DFT results

Calculations on AuBiTe2 [R-3m] with hybrid DFT (HSE06) (remark: without LO-TO splitting) yield a top zone-centre optical mode of 121 cm⁻¹.
Calculations on ordered Ga₀.₂₅Sc₀.₅Al₀.₂₅N [Pmmm, No. 47] with SevenNet-0 (machine-learned potential) yield a K_0 of 226 GPa.
With PET-OMat-S (machine-learned potential), we obtain for BaRh₂Sb₂ [I4/mmm, No. 139] a lowest zone-centre optic mode frequency (negative when imaginary) of 74.05 cm⁻¹.
Calculations on ordered SnS₀.₂₅Se₀.₅Te₀.₂₅ [Cmmm, No. 65] with PET-OMat-S (machine-learned potential) yield a G_VRH of 21.12 GPa, a Young's modulus E in the Hill approximation of 54.86 GPa, a ν (Hill average) of 0.298, a speed of sound (longitudinal, polycrystalline) of 3.553 km s⁻¹, a polycrystalline transverse sound velocity of 1.905 km s⁻¹ and an elastic Debye temperature θ_D of 207.9 K.
With DFT (PBEsol), we obtain for ordered Sn₀.₅Ge₀.₁₂₅Si₀.₃₇₅ [R3m, No. 160] a lowest zone-centre optic mode frequency (negative when imaginary) of 26.93 cm⁻¹.
Calculations on PtAg8 [I4/mmm] with DFT (PBEsol) yield a N(E) within ~0.2 eV of E_F of 0.259 states/eV per atom, a G_VRH of 41.48 GPa, a Young's modulus E in the Hill approximation of 112.7 GPa, an elastic stiffness constant C11 of 199.5 GPa, an elastic stiffness constant C12 of 80.06 GPa and an elastic stiffness constant C13 of 118.9 GPa.
Calculations on BaCu₂GeS₄ [P3₁21, No. 152] (under 3 GPa) with AM05 yield a cell volume per atom of 20.3 Å³/atom. Experimentally, BaCu2GeS4 (P31) at ambient pressure has a volume of 21.65 Å³/atom (diffraction).
Calculations on BiBrCa₄Te₂ [I4/mmm, No. 139] with r2SCAN+D4 yield a cell volume per atom of 31.9 Å³/atom.
With Stillinger-Weber (force field), we obtain for ordered Hg₀.₇₅Zn₀.₂₅Se₀.₂₅S₀.₂₅Te₀.₅ [Amm2, No. 38] a polycrystalline transverse sound velocity of 1.567 km s⁻¹ and an elastic Debye temperature θ_D of 171.6 K.
With TASK, we obtain for C₃CdMg₂N₆ [C2/m, No. 12] a calculated band-gap energy of 4.13 eV.
With optB88-vdW, we obtain for PtAu3 [C2/m] (+2.4% biaxial strain in the (001) plane, other dimensions held) an avg. Fermi velocity v_F of 7.549 10⁵ m/s.
With DFT (PBEsol), we obtain for SrMgPdSi2 [I-4m2] a K_0 of 82 GPa.
With HISS, we obtain for Sn6SiO8 [F-43m] a cell volume per atom of 18.4 Å³/atom. As measured, Sn6SiO8 (P63mc) has a volume of 18.77 Å³/atom (diffraction).
With DFT (r2SCAN), we obtain for GeS₅Sr₄ [I4, No. 79] (remark: doubtful) an electron effective mass m* of 0.45 mₑ.
Calculations on ordered Zr₁.₅Ti₀.₅ZnN [Pm, No. 6] with DFT (r2SCAN) yield a mean separation ⟨d⟩ between titanium and its 3 closest neighbors of 2.124 Å and a mean separation ⟨d⟩ between zirconium and its 3 closest neighbors of 2.264 Å.
Calculations on AlLiS₂ [I4̄2d, No. 122] with CAM-B3LYP yield a calculated band-gap energy of 7.54 eV.